HfN₂Ti in P4/mmm, no. 123, periodic 1/1 multilayer / DFT-PBEsol / electronic MFP λe (T = 300 K): 3.557 nm
B20 cobalt monosilicide, at 3 GPa / DFT-PBEsol / bulk modulus B0: 256 GPa; vs expt.: CoSi (P213) at ambient pressure: bulk modulus 207 GPa
Nb4Al2CN in P-3m1 / DFT-PBEsol / bulk modulus B0: 182 GPa
Co₆MoNb in P6̄m2, no. 187 / MACE-MPA-0 (machine-learned potential) / modulus of rigidity (Hill average): 107.3 GPa / Young's modulus (Voigt–Reuss–Hill average): 279.1 GPa / stiffness matrix element C11: 393.0 GPa / stiffness matrix element C12: 161.3 GPa / stiffness matrix element C13: 143.5 GPa / stiffness matrix element C33: 416.4 GPa
F₄MgZn in I4₁md, no. 109 / PBE+D3(BJ) (remark: doubtful: it includes the strain energy of another functional's geometry) / E_form: -2.86 eV per atom
silver / DFT-PBEsol / bulk modulus B0: 118 GPa; vs expt.: bulk modulus 101 GPa
Se₃TeZn₄ in P4̄3m, no. 215 / DFT-PBEsol / orientationally averaged effective hole mass (harmonic average): 0.196 m₀ / modulus of rigidity (Hill average): 27.50 GPa / Young's modulus (Voigt–Reuss–Hill average): 71.70 GPa / highest Γ-point phonon frequency of the simulation cell: 205.3 cm^-1 / excess enthalpy over a mechanical mixture of F4̄3m ZnSe and F4̄3m ZnTe: 17.71 meV/atom / Poisson's ratio (Voigt–Reuss–Hill average): 0.303
cubic strontium fluoride / PET-OMAD-S (machine-learned potential) / modulus of rigidity (Hill average): 35.47 GPa / Young's modulus (Voigt–Reuss–Hill average): 91.76 GPa / stiffness matrix element C11: 127.7 GPa / stiffness matrix element C12: 47.17 GPa / stiffness matrix element C44: 32.60 GPa / highest Γ-point phonon frequency of the simulation cell: 347.2 cm^-1; vs expt.: shear modulus 34.6 GPa (fluorite, single crystal), Young's modulus 90 GPa, C11 125 GPa (single crystal, 298 K, adiabatic), C12 43.05 GPa (fluorite, single crystal, 300 K, ultrasonic), C44 31.9 GPa (298 K, ultrasonic pulse superposition)
InGaP2 in P3m1, +1.2% uniaxial strain along [0001] / DFT-PBEsol / polycrystalline transverse sound velocity: 2.965 km s⁻¹ / Debye temperature (elastic): 346.2 K
cubic ReO3 in Pm-3m / DFT-PBEsol / mean magnitude of the group velocity on the Fermi surface: 8.729 10⁵ m/s / directionally averaged bare plasma frequency: 5.845 eV / orientationally averaged ρλ figure of merit: 12.85 10⁻¹⁶ Ω m²; vs expt.: plasma energy 5.5 eV
NaYSe2 in R-3m / PET-OMAD-S (machine-learned potential) / average volume per atom: 25.0 Å^3/atom
delafossite CuO₂Rh / PET-OMAD-S (machine-learned potential) / modulus of rigidity (Hill average): 35.89 GPa / Young's modulus (Voigt–Reuss–Hill average): 100.9 GPa / stiffness matrix element C11: 208.1 GPa / stiffness matrix element C12: 117.3 GPa / stiffness matrix element C13: 170.4 GPa / stiffness matrix element C33: 415.3 GPa
AsIn₄P₃ in R3m, no. 160 / DFT-PBEsol / stiffness matrix element C33: 119.0 GPa / stiffness matrix element C44: 26.91 GPa / Poisson's ratio (Voigt–Reuss–Hill average): 0.291 / calculated Vickers hardness (empirical relation): 4.659 GPa / polycrystalline longitudinal elastic wave velocity vl: 4.584 km s⁻¹ / polycrystalline transverse sound velocity: 2.486 km s⁻¹
fcc calcium / MEAM (force field) / average volume per atom: 43.4 Å^3/atom; vs expt.: volume 43.34 Å³/atom (diffraction)
Rh₆TaTi in Fm3̄m, no. 225 / DFT-PBEsol / E_form: -0.63 eV per atom
fluorite-type SrCl2 in Fm-3m, -0.5% biaxial strain in the (110) plane / DFT-PBEsol / strain-induced change in total energy: 0.322 meV/atom / average in-plane normal stress (+ tensile, − compressive): -0.290 GPa
PbSn₂ in Fm3̄m, no. 225 / PBE+SOC (remark: doubtful) / mean magnitude of the group velocity on the Fermi surface: 7.082 10⁵ m/s
Sc2C in P-3m1 / DFT-PBEsol / mean density of states in a window of roughly ±0.2 eV centred on EF: 0.896 states/eV per atom / mean magnitude of the group velocity on the Fermi surface: 2.116 10⁵ m/s / stiffness matrix element C11: 189.1 GPa / stiffness matrix element C12: 61.67 GPa / stiffness matrix element C13: 16.53 GPa / stiffness matrix element C33: 136.0 GPa
akimotoite (MgSiO3) in R-3 / DFT-PBEsol (remark: without LO-TO splitting) / highest Γ-point phonon frequency: 776 cm^-1; vs expt.: highest zone-centre phonon 802 cm⁻¹ (powder, 293 K, Raman spectroscopy)
As₂BGa in P4̄m2, no. 115 / HSE06@PBE / calculated smallest direct gap: 1.306 eV
TaMo3 in P4/mmm, on the lattice of WMo3 / DFT-PBEsol / mean magnitude of the group velocity on the Fermi surface: 6.957 10⁵ m/s
D019 AlLa₃ / DFT-r2SCAN / volumetric mass density: 5.957 g/cm³ / mean NN distance: 3.292 Å / unit-cell parameter a: 7.252 Å / c-axis length: 5.431 Å / average of the 12 shortest interatomic distances from the La site: 3.550 Å; vs expt.: density 5.971 g/cm³ (hexagonal, X-ray density), a = 7.25 Å (polycrystal, X-ray diffraction)
KTaO3 in Pm-3m, +1% biaxial strain in the (001) plane / DFT-PBEsol (remark: without LO-TO splitting) / highest Γ-point phonon frequency: 534 cm^-1; vs expt.: unstrained KTaO3 (Pm-3m): highest zone-centre phonon 546 cm⁻¹ (single crystal, 300 K, hyper-Raman scattering)
CSe₃Zn in R3̄c, no. 167 / DFT-r2SCAN (remark: doubtful: the gap is so narrow that the bands may be inverted) / orientationally averaged effective hole mass (harmonic average): 0.398 m₀